DFT results

At the rev-vdW-DF2 level, trigonal Ga3B3N4P2 in P3m1, #156 (at 4.5 GPa) shows a relative change in volume ΔV/V_0 of -7.835 %.
At the PBE+SOC level, cubic Li2NaPb in Fm-3m, #225 shows a DOS near E_F (about ±0.2 eV) of 0.374 states/eV per atom and an avg. Fermi velocity v_F of 5.929 10⁵ m/s.
At the PET-OMat-S+D3(BJ) (machine-learned potential) level, GaNbC2 in P63mc shows a softest optical mode frequency at q = 0 (negative if unstable) of 67.34 1/cm.
At the PET-OMat-S (machine-learned potential) level, Cu2ZnSiS4 in Pmn21 (-1.2% biaxial strain in the (001) plane) shows an energy relative to the unstrained structure of 2.688 meV atom⁻¹ and a mean biaxial stress (tension positive) of -1.977 GPa.
According to Vashishta (force field), 51R-SiC in R3m has an average volume per atom of 10.3 Å³/atom. In experiments on SiC (R3m), the volume is 10.34 Å³/atom (51-layer polytype, diffraction).
According to DFT-LDA, w-boron nitride in P63mc, #186 (-2.4% uniaxial strain along [1-100]) has an average volume per atom of 5.7 Å³/atom. When unstrained BN (F-43m) is measured, the volume is 5.91 Å³/atom (diffraction).
At the r²SCAN level, tetragonal bismuth scandium oxide in I4/mcm, #140 shows an average volume per atom of 13.0 Å³/atom. In the lab, BiScO3 (C2) shows a volume of 13.73 Å³/atom (diffraction).
According to r²SCAN, KMnVO4 in Pnma has a highest spin magnetic moment among all atomic sites of 4.520 Bohr magnetons.
According to PET-OMat-S (machine-learned potential), tetragonal Mn3S2Se in I-4m2, #119 (-2.4% biaxial strain in the (001) plane) (remark: not the ground state) has an energy relative to the unstrained structure of 4.240 meV atom⁻¹ and a mean biaxial stress (tension positive) of -1.154 GPa.
According to GGA-PBE, cubic LiHgP in F-43m, #216 has a bulk modulus K of 52 GPa.
At the MACE-MPA-0 (machine-learned potential) level, rhombohedral Zr5C2As3 in R-3m, #166 shows a bulk modulus K of 151 GPa.
According to PET-OMat-S (machine-learned potential), V2Se5 in Pbam has a bulk modulus K of 47 GPa.
According to MACE-MPA-0 (machine-learned potential), hexagonal Mn3IrAl3Sn in P-6m2, #187 has a C44 of 32.36 GPa.
At the GGA-PBE level, tetragonal Hf4Zr3C3N4 in I4mm, #107 shows a formation energy from the elements of -1.47 eV/atom.
According to GGA-PBEsol, cubic PbRuO3 in Pm-3m, #221 has an average volume per atom of 12.1 Å³/atom.
At the optB88-vdW level, rhombohedral ZrSiC2 in R3m, #160 (on the lattice of TiSiC2) shows a harmonic average of the effective mass of holes over crystal directions of 0.605 m₀.